Calculated properties

crystal	symmetry	case	experiment	method	remark	result
CoCsB₃F₁₂	Cm	-	-	r2SCAN meta-GGA	-	net magnetization 0.2 μ_B/atom
HfNiGe	F-43m	-	-	PET-OMat-S (machine-learned potential)	without LO-TO splitting	highest-frequency Γ mode without LO–TO splitting 237 cm^-1
magnesium silicon nitride	R3̄m	-	-	MS2	doubtful: it includes the strain energy of another functional's geometry	total-energy difference E − E_Pna21 247.8 meV per atom
YI3	-	sheet	-	GGA-PBE	-	lowest zone-centre optic mode frequency (negative when imaginary) 28.61 cm^-1
Zn₂SbTaAs₄	Pmm2	-	-	MACE-MPA-0 (machine-learned potential)	-	isotropic shear modulus μ (Hill approximation) 13.70 GPa; polycrystalline Young's modulus (Hill) 38.31 GPa; Poisson's ratio (Voigt–Reuss–Hill average) 0.398; polycrystalline P-wave velocity 3.688 km/s; shear sound speed (polycrystalline) 1.516 km/s; elastic Debye temperature θ_D 173.5 K
Co	Fm-3m	started as fcc	density = 8.8 g/cm³ (fcc, 298 K), a = 3.55 Å (fcc, 298 K)	GGA-PBEsol	-	mass per unit volume 9.380 g cm⁻³; average nearest-neighbour interatomic distance 2.453 Å; cell length a 3.469 Å; shortest distance between cobalt and a neighbouring atom 2.453 Å
cubic Laves phase Al₂Ca	-	-	Young's modulus = 85.5 GPa (nanoindentation), C11 = 97 GPa	GGA-PBEsol	-	isotropic shear modulus μ (Hill approximation) 45.01 GPa; polycrystalline Young's modulus (Hill) 107.8 GPa; elastic stiffness constant C11 118.0 GPa; elastic stiffness constant C12 29.88 GPa; elastic stiffness constant C44 45.64 GPa; Poisson's ratio (Voigt–Reuss–Hill average) 0.197
MgP2SnS6	-	sheet, -0.8% biaxial strain in its plane	-	GGA-PBEsol	-	hole conductivity effective mass (directional harmonic mean) 0.806 m₀; strain energy 1.126 meV per atom; average in-plane stress σ_2D (+ tensile, − compressive) -0.599 N/m
YIn2AlN4	Pmm2	-	-	PET-OMat-S (machine-learned potential)	-	mean atomic volume 12 Å³ per atom
LaKNBr	R3m	biaxially strained by -0.8% in the (112̄0) plane	-	GGA-PBEsol	-	cell length a 3.875 Å; unit cell dimension c 22.36 Å; mass per unit volume 4.624 g cm⁻³; average nearest-neighbour interatomic distance 2.742 Å; shortest La nearest-neighbour distance 2.387 Å; longest center-to-vertex distance in the La coordination polyhedron 2.401 Å
Ti₂SrCaO₆	Pmm2	-	-	PBEsol+U	-	calculated min. direct gap 2.790 eV
CdMnZnS3	Imm2	-	-	AM05	not the ground state	maximum spin magnetic moment on a single atom 4.046 μB
Pb₅C₄Ge	P3m1	-	-	TPSS	doubtful: it includes the strain energy of another functional's geometry	heat of formation 1.3 eV/atom
TaNb3C4	Imm2	on the lattice of TaNb3N4	-	GGA-PBEsol	-	electronic density of states near the Fermi level (within about 0.2 eV) 0.718 states/eV per atom
MnNiF4	Cmmm	-	-	PET-OMat-S (machine-learned potential)	without LO-TO splitting	highest-frequency Γ mode without LO–TO splitting 483 cm^-1
Mo4S7Se	Pm	+2.25% uniaxial strain along [010]	-	GLLB-SC	-	calculated electronic band gap 1.1 eV
ferroelectric lithium niobate	-	uniaxial strain ε = +0.8% along [0001]	unstrained LiNbO3 (R-3): highest zone-centre phonon = 738 cm⁻¹ (powder, Raman scattering)	GGA-PBEsol	without LO-TO splitting	highest-frequency Γ mode without LO–TO splitting 875 cm^-1
GaInAsSb	Pmm2	-	-	PET-OMAD-S (machine-learned potential)	-	lowest zone-centre optic mode frequency (negative when imaginary) 49.70 cm^-1
InTe	-	sheet, +2% biaxial strain in its plane	-	DFT-LDA	-	EA 4.3 eV
TaV3O8	Cmmm	-	-	CHGNet 0.3.0 (machine-learned potential)	-	mean atomic volume 11 Å³ per atom
KAsCO	R3m	-	-	GGA-PBEsol	doubtful	unit cell dimension c 15.80 Å
hexagonal GST-147	-	-	GeSb4Te7 (amorphous): optical gap = 0.5 eV (film, optical transmission)	HSE06@PBE	doubtful: the step to a band edge, which was taken from another method's bands, may not hold here	calculated electronic band gap 0.2 eV
GeSb₂Se₄	-	two-dimensional crystal	-	DFT-LDA	doubtful	EA 5.7 eV
copper gallium sulfide	P3m1	(101̄0) biaxial strain, ε_∥ = +2%, ε_⊥ = 0	-	PET-OMAD-S (machine-learned potential)	-	strain energy 7.990 meV per atom; mean in-plane stress (negative in compression) 3.264 GPa
boron subphosphide	R3̄m	P = 1.5 GPa	B6P (R-3m) at ambient pressure: band gap = 3.35 eV	r2SCAN meta-GGA	doubtful: the k-points may have missed a band edge, or a crossing of bands	calculated electronic band gap 2.7 eV
Li2TaSbN4	C2/m	-	-	MACE-MPA-0 (machine-learned potential)	without LO-TO splitting	highest-frequency Γ mode without LO–TO splitting 604 cm^-1
In4GaAlN6	P3m1	-	-	r2SCAN meta-GGA	-	calculated min. direct gap 0.625 eV
NiAs-type titanium arsenide	-	-	-	SCAN	-	electronic density of states near the Fermi level (within about 0.2 eV) 0.787 states/eV per atom; Fermi-surface average of v_F 2.821 10⁵ m/s
MoFe2Al	Fm-3m	-	-	MACE-MPA-0 (machine-learned potential)	without LO-TO splitting	highest-frequency Γ mode without LO–TO splitting 344 cm^-1
BaCl2	Pnma	-2.25% biaxial strain in the (100) plane	-	GGA-PBEsol	-	longest center-to-vertex distance in the Cl coordination polyhedron 3.805 Å; strain component in the direction normal to (100) 2.300 %
wurtzite indium nitride	P6₃mc	-	volume = 15.39 Å³/atom (diffraction)	r2SCAN meta-GGA	-	mean atomic volume 16 Å³ per atom
HfZn₄SiO₈	I4̄	-	-	GGA-PBEsol	-	heat of formation -2.1 eV/atom